First-principles data

With evGW0@PBEsol, we obtain for tetragonal Cs₂TlVSe₄ (cesium thallium vanadium selenide) in I4̄2m, No. 121 (at 0.5 GPa) a theoretical band-gap energy of 3.45 eV.
Calculations on cubic La₃Sn intermetallic in Pm3̄m, No. 221 with mTASK (remark: doubtful) yield an average Fermi velocity of 4.082 10⁵ m/s.
With rev-vdW-DF2, we obtain for pyrite-type PtSb₂ in Pa3̄, No. 205 (-2.25% biaxial strain in the (001) plane) a volume of 22.4 Å³/atom. In experiments on unstrained PtSb2 (Pa-3), the volume is 22.28 Å³/atom (diffraction).
Calculations on rhombohedral Hg₄SSe₂Te in R3m, No. 160 (on the lattice of Cd4SSe2Te) with DFT-PBEsol yield a wavenumber of the lowest-lying optical phonon at the Brillouin zone centre (negative if imaginary) of 14.45 cm^-1.
With DFT (r2SCAN), we obtain for trigonal Sr₃Hf₂PbO₉ (strontium hafnium lead oxide) in P3̄m1, No. 164 an E_form of -3.02 eV per atom.
Calculations on tetragonal YScIn₂N₄ (yttrium scandium indium nitride) in P4mm, No. 99 (+2% biaxial strain in the (001) plane, other dimensions held) with SevenNet-l3i5+D3(BJ) (machine-learned potential) yield an E(ε) − E(0) of 12.14 meV atom⁻¹ and a mean biaxial stress (tension positive) of 7.100 GPa.
Calculations on Heusler Co₂MnSi (+0.5% biaxial strain in the (001) plane) with DFT (r2SCAN) yield a volume of 10.9 Å³/atom. In experiments on unstrained Co2MnSi (Fm-3m), the volume is 11.09 Å³/atom (diffraction).
With r²SCAN+D3(BJ), we obtain for trigonal S₇SeSn₂Ta₂ in P3m1, No. 156 (-0.75% uniaxial strain along [11-20]) (remark: without LO-TO splitting) a highest optical phonon frequency at Γ of 389 cm^-1.
With SevenNet-0 (machine-learned potential), we obtain for orthorhombic Ba₄CuAg₇ intermetallic in Fmm2, No. 42 an E_form of -0.30 eV per atom.
Calculations on trigonal AgAlS₂ (silver aluminum sulfide) in P3m1, No. 156 (+1.5% biaxial strain in the (11-20) plane, other dimensions held) with DFT (LDA) yield an E(ε) − E(0) of 5.845 meV atom⁻¹ and a mean biaxial stress (tension positive) of 3.430 GPa.
Calculations on ScInN2 in Pmmn with DFT-PBEsol yield a bulk elastic modulus of 194 GPa.
With DFT (LDA), we obtain for hexagonal YCu₂Al₃ intermetallic in P6/mmm, No. 191 (+4.5% shear strain between [0001] and [11-20]) a N(E) within ~0.2 eV of E_F of 0.260 states/eV per atom, an E(ε) − E(0) of 9.308 meV atom⁻¹ and a shear stress of 4.197 GPa.